Simulation summary

We ran DFT-PBEsol on Au₇LiO₄ (#12) and found that its average volume per atom is 16 Å³ per atom.
We ran optB88-vdW on Ge₂Si₃C₅ (#156) and found that its average volume per atom is 11 Å³ per atom.
When Ti₂ZrBa₃O₉ (#99) (at 5 GPa) is calculated with DFT-PBEsol, the average volume per atom is 13 Å³ per atom.
We ran PET-OMat-S (machine-learned potential) on In2NP (P3m1) and found that its average volume per atom is 21 Å³ per atom.
Experiment gives unstrained TiS (P63/mmc) a volume of 15.18 Å³/atom (diffraction). We ran vdW-DF-C09 on TiS (P63/mmc) (+3% uniaxial strain along [11-20]) and found that its average volume per atom is 15 Å³ per atom.
When PdCo₃ (#164) (uniaxial [0001] strain of +3%) is calculated with DFT-PBEsol, the average volume per atom is 12 Å³ per atom.
We ran DFT-PBE on MgLi (#187) and found that its average volume per atom is 21 Å³ per atom.
We ran DFT-PBE on B2 IrAl (Pm-3m) (at 5 GPa) and found that its average volume per atom is 13 Å³ per atom.
We ran DFT-PBEsol on Al₈SrBa (#65) and found that its average volume per atom is 22 Å³ per atom.
In the lab, LuMg (Pm-3m) shows a volume of 25.89 Å³/atom (diffraction). When LuMg (#221) is calculated with DFT (r2SCAN), the average volume per atom is 26 Å³ per atom.
Measurements on MgSiO3 (R-3) find a volume of 8.75 Å³/atom (diffraction). When akimotoite (MgSiO₃) (#148) is calculated with DFT-PBE, the average volume per atom is 9 Å³ per atom.
We ran DFT (r2SCAN) on SnGe (#44) (uniaxial [010] strain of +1%) and found that its average volume per atom is 29 Å³ per atom.
As measured, Co (Fm-3m) has a volume of 11.13 Å³/atom (291 K, diffraction). When Co (#139) is calculated with EAM (force field) (remark: doubtful: it relaxed to a cell whose proportions differ from the given one's by over 8%), the average volume per atom is 11 Å³ per atom.
We ran PET-OMat-S (machine-learned potential) on Zr₅Ta₃Si₈ (#25) and found that its average volume per atom is 18 Å³ per atom.
We ran r2SCAN+D3(BJ) on AlGaAsSb (#25) and found that its average volume per atom is 26 Å³ per atom.
When Cr₃TiO₆ (#146) (uniaxial [11̄00] strain of -1%) is calculated with DFT-PBEsol, the average volume per atom is 9 Å³ per atom.